First-principles data

DFT (r2SCAN) gives the tin tungsten oxide SnWO$_4$ [Pnma, no. 62] a ΔE$_f$ of -1.99 eV per atom. Experiment gives SnWO4 (phase not stated) a formation enthalpy of -1163 kJ/mol, or -2.009 eV/atom (298 K).
DFT (r2SCAN) predicts that the (191) surface of intermetallic Ta$_2$Os$_5$Ga$_2$ [Cmcm, no. 63] has a surface energy per unit area of 2.39 J/m^2.
r2SCAN+rVV10 predicts that As$_5$Ge$_2$Tc$_5$ [P$\bar{4}$n2, no. 118] has a calculated E$_g$ of 0.00 eV.
r2SCAN+rVV10 gives Ag$_2$CdGeSe$_4$ [Pc, no. 7] a net magnetic moment μ of 0.00 Bohr magnetons per atom.
r2SCANh predicts that the barium lead molybdenum oxide Ba$_{23}$PbMo$_8$O$_{48}$ [P$\bar{1}$, no. 2] has a calculated E$_g$ (with SOC) of 2.60 eV, a mass per unit volume of 6.10 g/cm³ and a decomposition energy ΔE$_d$ (compound minus competing phases) of 37 meV atom⁻¹.
r2SCAN+rVV10 gives BC$_2$N [R3m, no. 160] a bulk modulus B of 411 GPa. Measurements on BC2N (cubic) find a bulk modulus of 282 GPa.
r2SCAN+rVV10 predicts that the cesium hydride Cs$_5$H$_4$ [P$\bar{3}$m1, no. 164] has a mass per unit volume of 3.31 g/cm³, a decomposition energy ΔE$_d$ (compound minus competing phases) of 43 meV atom⁻¹, a cohesive energy per atom of 1.69 eV per atom and an electronic density of states at the Fermi level N(E$_F$) of 0.15 per eV per atom.
DFT (r2SCAN) predicts that ordered W$_{0.5}$Mo$_{0.5}$O$_3$ [P3, no. 143] has a volume per atom of 14.9 A^3/atom.
r2SCAN+rVV10 predicts that the lead tin oxide PbSn$_3$O$_8$ [P$\bar{3}$m1, no. 164] has a volume per atom of 13.5 A^3/atom.
derived from a search for surface states (r2SCAN+rVV10) gives ClMgSbSr [P4/nmm, no. 129] (remark: may differ on a face or cut of like energy) a semi-local surface gap normalised to the bulk value, E$_g$,surf/E$_g$,bulk of 91 %.
DFT (r2SCAN) gives intermetallic TiCuAl$_2$ [P4/mmm, no. 123] a mass per unit volume of 4.75 g/cm³, a decomposition energy ΔE$_d$ (compound minus competing phases) of -4 meV atom⁻¹, a cohesive energy per atom of 4.35 eV per atom and an electronic density of states at the Fermi level N(E$_F$) of 0.43 per eV per atom.
DFT (r2SCAN) gives the yttrium gold oxide YAuO$_3$ [Pbcm, no. 57] a net magnetic moment μ of 0.00 Bohr magnetons per atom.
r2SCAN+rVV10 gives Zn2Al2Te5 [C2] a bulk modulus B of 37 GPa.
r2SCAN+U gives Cs8Fe8SnSi15O48 [P1] a net magnetic moment μ of 0.00 Bohr magnetons per atom.
DFT (r2SCAN) gives the praseodymium protactinium oxide PrPaO$_4$ [I4$_1$/amd, no. 141] a mass per unit volume of 8.73 g/cm³ and a decomposition energy ΔE$_d$ (compound minus competing phases) of 29 meV atom⁻¹.
DFT (r2SCAN) gives Mg2Zr5Ta2N10 [R-3m] a mass per unit volume of 7.39 g/cm³, a decomposition energy ΔE$_d$ (compound minus competing phases) of 91 meV atom⁻¹, a cohesive energy per atom of 6.61 eV per atom and an electronic density of states at the Fermi level N(E$_F$) of 0.16 per eV per atom.
hybrid DFT (HSE06) predicts that ZnTaSbO6 [P42nm] has a ΔE$_f$ of -2.04 eV per atom.
r2SCAN+rVV10 predicts that CoFeMoSi$_2$Ta [Pmn2$_1$, no. 31] has a G of 135 GPa and a tensile modulus of 341 GPa.
optB88-vdW gives WSbAsSe2 [P312] a net magnetic moment μ of 0.00 Bohr magnetons per atom.
band alignment (HSE06, as a correction to r2SCAN+rVV10) gives the (110) surface of cubic CdTe a minimum band offset relative to silicon (HSE06) of 0.18 eV, a HSE06 valence band offset E$_v$(Si) − E$_v$(material) for the most stable surface of 0.26 eV and a HSE06 conduction band offset at the most stable surface relative to Si of 0.18 eV.
r2SCAN+U gives Al$_8$As$_9$FeO$_{36}$ [C2, no. 5] a G of 25 GPa and a tensile modulus of 61 GPa.
DFT (r2SCAN) predicts that Li10Sr5Ge4SiO20 [C2] has a bulk modulus B of 90 GPa.
DFT (r2SCAN) gives the (201) surface of magnesium rhenium nitride MgRe$_2$N$_4$ [Pbcn, no. 60] a surface energy per unit area of 2.13 J/m^2.
DFT (r2SCAN) gives NiIn3 [P-3m1] a bulk modulus B of 69 GPa.
RPBE against the same structure relaxed again gives the silver vanadium fluoride AgVF$_6$ [C2/m, no. 12] (compare: structure) a ΔE (RPBE) relative to the lower-lying structure in the trial report of 0.0 meV atom⁻¹.
r2SCAN+rVV10 gives the palladium selenide PdSe [P4$_2$/mmc, no. 131] a volume per atom of 21.5 A^3/atom. Experimentally, PdSe (P42/mbc) has a volume of 19.50 Å³/atom (153 K, diffraction).
DFT (r2SCAN) predicts that AsCsSiTe [P$\bar{4}$3m, no. 215] has a net magnetic moment μ of 0.00 Bohr magnetons per atom.
DFT (r2SCAN) predicts that the (100) surface of cobalt germanide Co$_2$Ge [Pnma, no. 62] has a surface energy per unit area of 1.44 J/m^2.
r2SCAN+U+rVV10 gives BF$_5$Ni [Pnma, no. 62] a G of 18 GPa and a tensile modulus of 44 GPa.
DFT (r2SCAN) predicts that intermetallic NiBe$_3$ [Pmma, no. 51] has a net magnetic moment μ of 0.00 Bohr magnetons per atom.
DFT (r2SCAN) gives TiBeB [P63/mmc] a volume per atom of 9.7 A^3/atom.
DFT (r2SCAN) predicts that ordered Sn$_{0.5}$Ge$_{0.5}$O$_2$ [P2$_1$/c, no. 14] has a volume per atom of 10.6 A^3/atom.